First-principles data

wolframite-type MgWO4 by r2SCANh => optical dielectric constant 3.95
livingstonite HgSb4S8 by revPBE (remark: it relaxed far from the starting structure) => optical dielectric constant 5.12; vs experimental value: electronic permittivity 7 (livingstonite, 295 K)
bismutocolumbite (BiNbO4) by B3LYP => optical dielectric constant 4.98
1T-ZrS2 [P-3m1], structure relaxed with r2SCAN+D4 by r2SCAN => optical dielectric constant 7.89; vs experimental value: electronic permittivity 9.23 (CdI2 type, in the basal plane, 298 K, infrared reflectance)
γ-AgI by HSE06+D3 => optical dielectric constant 4.48; vs experimental value: electronic permittivity 4.9 (zincblende)
delafossite CuAlO2 [R-3m], at the r2SCAN geometry by r2SCAN with independent particles and HSE06's gap => optical dielectric constant 4.59; vs experimental value: electronic permittivity 5.1 (single crystal, in the basal plane, fit to refractive-index dispersion from interference fringes)
CaSi2B2O8 [Pnma] by HSE06+D3 => optical dielectric constant 2.64
rock-salt RbCl, geometry from r2SCAN plus rVV10 nonlocal correlation by r2SCAN => optical dielectric constant 2.28; vs experimental value: electronic permittivity 2.19 (NaCl structure, square of refractive index)
orthoferrite YFeO3 by PBE0 => optical dielectric constant 4.92
ZnCr2O4 [Fd-3m], on the r2SCAN+D4 structure by HSE06 (remark: on the structure from r²SCAN+D4) => optical dielectric constant 4.36
CdCr2S4 thiospinel by HSE06 => optical dielectric constant 7.31; vs experimental value: electronic permittivity 7.84 (spinel, 79 K)
green phase BaDy2CuO5 by revPBE => optical dielectric constant 6.26